## NaHfTeSe in R3m, at a pressure of 8 GPa
MACE-MPA-0 (machine-learned potential) results
cell volume per atom: 22.1 Å³ per atom

## H$_{2}$ZnSiO$_{4}$ in Pm
MACE-MPA-0 (machine-learned potential) results
cell volume per atom: 7.8 Å³ per atom

## Al$_{3}$GaAs$_{4}$ in Amm2, (100) biaxial strain, ε$_{∥}$ = +2.4%, ε$_{⊥}$ = 0
DFT (PBEsol) results
lowest optical-branch frequency at the BZ center (negative for an imaginary mode): 67.61 1/cm

## TaScBa$_{2}$O$_{6}$ in P4/mmm, under biaxial strain of -3.6% in the (001) plane
DFT (PBE) results
theoretical smallest direct gap: 1.259 eV
experimental value: unstrained TaScBa2O6 (Fm-3m): band gap 4.66 eV (powder, diffuse reflectance)

## CuAg in P4/mmm, +3% uniaxial deformation along [001]
DFT-LDA results
remark: doubtful: the k-mesh, or the interpolation on it, may be too coarse
energy relative to the unstrained structure: 3.151 meV atom⁻¹
uniaxial stress (+ tensile, − compressive): 2.663 GPa

## SiGe in Pmma, uniaxial strain ∥ [001]: +3.6%, transverse dimensions constant
GFN1-xTB (tight binding) results
lowest optical-branch frequency at the BZ center (negative for an imaginary mode): 89.97 1/cm

## Ir$_{3}$GdB$_{3}$Si in P6$_{3}$/m
PBE+U results
enthalpy of formation: -0.30 eV per atom

## R-manganese dioxide, under biaxial strain of -1.5% in the (001) plane
DFT (PBE) results
cell length a: 9.153 Å
b lattice parameter: 2.827 Å
lattice parameter c: 4.699 Å
crystal density: 4.749 g cm⁻³
mean distance to the closest neighbouring atom: 1.884 Å
min. O–1NN distance: 1.877 Å
experimental value: MnO2 (Pnma): a = 9.269 Å (single crystal, 295 K, single-crystal X-ray diffraction, on the paper's own axes); unstrained MnO2 (ramsdellite, Pnma): density 4.83 g/cm³ (measured specific gravity)

## LiInS in P4/mmm
AM05 results
N(E) within ~0.2 eV of E$_{F}$: 0.329 states/eV per atom

## α-MnTe in P63/mmc, spins ferromagnetic
DFT (PBE) results
cell length a: 4.223 Å
lattice parameter c: 5.912 Å
crystal density: 6.639 g cm⁻³
mean distance to the closest neighbouring atom: 2.851 Å
experimental value: MnTe (hexagonal, P63/mmc): density 6 g/cm³ (298 K); MnTe (α, NiAs type, P63/mmc): a = 4.143 Å (293 K)

## CuAu-ordered GaInSb$_{2}$
DFT (PBEsol) results
remark: without LO-TO splitting
ω$_{max}$(Γ): 200 1/cm

## SnGeSi2O8 in P3, +1.6% biaxial strain in the (0001) plane
r2SCAN meta-GGA results
harmonic mean of the directional hole effective masses: 2.613 m₀
energy relative to the unstrained structure: 1.122 meV atom⁻¹
mean in-plane normal stress in the tension-positive convention: 0.913 GPa

## In3GaS6 in R3, -1.5% biaxial strain in the (0001) plane
DFT (PBEsol) results
harmonic mean of the directional hole effective masses: 0.601 m₀
energy relative to the unstrained structure: 5.302 meV atom⁻¹
mean in-plane normal stress in the tension-positive convention: -2.554 GPa

## Sc2In2As3N in I4/mmm
PBEsol+SOC results
theoretical VBM–CBM gap: 0.00 eV

## AlAg in P-3m1
DFT (PBEsol) results
theoretical VBM–CBM gap: 0.00 eV

## GePb$_{3}$ in P-4m2, at a pressure of 3 GPa
DFT (PBE) results
N(E) within ~0.2 eV of E$_{F}$: 0.261 states/eV per atom

## Ni$_{2}$CoFeB$_{2}$ in Fmm2
DFT-LDA results
total magnetic moment per atom: 0.46 Bohr magnetons per atom

## Sn$_{2}$CO$_{6}$ in C222
HSE06@PBE results
theoretical VBM–CBM gap: 3.35 eV

## Co$_{6}$WNb in P-6m2, under biaxial strain of +2.4% in the (0001) plane
r2SCAN+rVV10 results
N(E) within ~0.2 eV of E$_{F}$: 0.918 states/eV per atom

## NbTaSb$_{2}$ in Imm2
r2SCAN meta-GGA results
remark: doubtful: it includes the strain energy of another functional's geometry
enthalpy of formation: -0.09 eV per atom

## B2 RuAl in Pm-3m
DFT (PBE) results
enthalpy of formation: -0.65 eV per atom
experimental value: formation enthalpy -120 kJ/mol, or -0.64 eV/atom

## WC-type molybdenum phosphide
DFT (PBE) results
remark: without LO-TO splitting
ω$_{max}$(Γ): 398 1/cm
experimental value: highest zone-centre phonon 409 cm⁻¹ (single crystal, Raman at room temperature)

## Ga$_{4}$As$_{3}$ in R-3m
DFT (PBEsol) results
cell volume per atom: 18.9 Å³ per atom

## In$_{3}$BP$_{2}$As$_{2}$ in Pm
PET-OMat-S (machine-learned potential) results
enthalpy of formation: 0.07 eV per atom

## α-quartz SiO2 in P3221, +1.6% biaxial strain in the (0001) plane
DFT-LDA results
(0001) out-of-plane strain: -0.280 %

## Co$_{5}$NaO$_{3}$F$_{5}$ in Cm, -1.5% uniaxial deformation along [010]
SevenNet-0 (machine-learned potential) results
remark: not the ground state
cell volume per atom: 12.1 Å³ per atom

## Cu2S in I41/amd, +0.75% biaxial strain in the (001) plane
DFT (PBEsol) results
(001) out-of-plane strain: -0.952 %

## Ga$_{5}$Ca in F-43m
r2SCAN+D3(BJ) results
electronic density of states at the Fermi level N(E$_{F}$): 0.569 states/eV per atom

## Pt3Hg in Pm-3m
r2SCAN meta-GGA results
lowest optical-branch frequency at the BZ center (negative for an imaginary mode): 95.51 1/cm

## GaInNAs in P3m1
PET-MAD-S 1.6+D3(BJ) (machine-learned potential) results
elastic tensor component C$_{44}$: 35.64 GPa
Hill-averaged Poisson ratio: 0.312
longitudinal acoustic velocity (polycrystalline average): 4.915 km s⁻¹
transverse wave speed c$_{T}$ in a polycrystalline solid: 2.569 km s⁻¹
Θ$_{D}$ (elastic): 322.6 K

## Zr2VCN2 in P-3m1
revTPSS results
remark: doubtful
enthalpy of formation: -1.25 eV per atom

## ZnCaCl$_{4}$, atomically thin sheet, under an in-plane biaxial strain of +0.75%
revPBE+D3 results
conduction band minimum below the vacuum level: 3.70 eV